Computed values

EAM (force field) run on Al4Cu (C2/m), under 10 GPa pressure finished: average volume per atom = 14 Å3/atom
DFT-PBEsol run on Al2S4Zn (Fd-3m) finished: average volume per atom = 18 Å3/atom; vs measured: volume = 17.88 Å³/atom (diffraction)
DFT-PBE run on Rh3Cu4Al5 (Cmm2) finished: average volume per atom = 14 Å3/atom
PET-OMAD-S (machine-learned potential) run on AsAuO2 (R-3m) finished: average volume per atom = 14 Å3/atom